Calculated properties

r2SCAN+U+rVV10 predicts that Fr₂CoCl₅ in I4mm, no. 107 has a magnetic moment per atom of 0.25 μB per atom.
r2SCAN+rVV10 gives YB in R-3m, no. 166 a magnetic moment per atom of 0.02 μB per atom.
r2SCAN gives Ba₅Ge₂Sb in I4/mcm, no. 140 a magnetic moment per atom of 0.00 μB per atom.
r2SCAN gives molybdenum dioxide in P-42₁m, no. 113 a magnetic moment per atom of 0.01 μB per atom.
r2SCAN predicts that Sr₃CuN₂ in C2/c, no. 15 has a magnetic moment per atom of 0.00 μB per atom.
PBE gives cubic pyrochlore Cd₂Re₂O₇ a magnetic moment per atom of 0.00 μB per atom.
r2SCAN gives Ca₅MoN₅ in Pbcm, no. 57 a magnetic moment per atom of 0.00 μB per atom.
r2SCAN+rVV10 predicts that C13H9N4S3 in P-1 has a magnetic moment per atom of 0.00 μB per atom.
Measurements on BiMnO3 (C2/c) find a saturation moment per atom of 0.784 μB (monoclinic distorted perovskite, magnetization). HSEsol predicts that monoclinic perovskite bismuth manganite in C2/c, no. 15 has a magnetic moment per atom of 0.80 μB per atom.
r2SCAN predicts that Fe6Al5Ge in P2/m has a magnetic moment per atom of 0.00 μB per atom.
BLYP gives pyrite-type NiSe2 in Pa-3 (remark: in its own antiferromagnetic order) a magnetic moment per atom of 0.00 μB per atom.
r2SCAN+U+rVV10 gives manganese(IV) sulfate in P-1, no. 2 a magnetic moment per atom of 0.00 μB per atom.